compound, symmetry, case, functional, result, observed
Ta6FeAlGa, P-6, +1% uniaxial strain along [0001], PET-MAD-S 1.6 (machine-learned potential), cell volume per atom 17 Å³ per atom, -
Y5PAs4, "Immm, No. 71", -, vdW-DF-cx, average DOS within approximately ±0.2 eV of the Fermi level 0.109 states/eV per atom, -
B1 ScSe, -, -3% (111) biaxial strain, rSCAN, average DOS within approximately ±0.2 eV of the Fermi level 0.566 states/eV per atom; mean magnitude of the group velocity on the Fermi surface 6.609 10⁵ m/s; strain energy 13.43 meV atom⁻¹; mean in-plane stress (negative in compression) -3.341 GPa, -
TiSn2Se6, R-3, -, r2SCAN+rVV10, average DOS within approximately ±0.2 eV of the Fermi level 0.194 states/eV per atom, -
WTa2Al8, C2/m, -3% uniaxial strain along [001], r2SCAN, cell volume per atom 15 Å³ per atom, -
Sr2Au3Ag4, Fmmm, -0.75% uniaxial strain along [001], r2SCAN, average DOS within approximately ±0.2 eV of the Fermi level 0.332 states/eV per atom; strain energy 0.237 meV atom⁻¹; uniaxial stress (tension positive) -0.600 GPa, -
CaAg2Ge2, "I4/mmm, No. 139", +3% (001) biaxial strain, r2SCAN, cell volume per atom 21 Å³ per atom, unstrained CaAg2Ge2 (I4/mmm): volume = 20.49 Å³/atom (diffraction)
CuO2F, "C222_1, No. 20", -, SevenNet-0 (machine-learned potential), cell volume per atom 12 Å³ per atom, -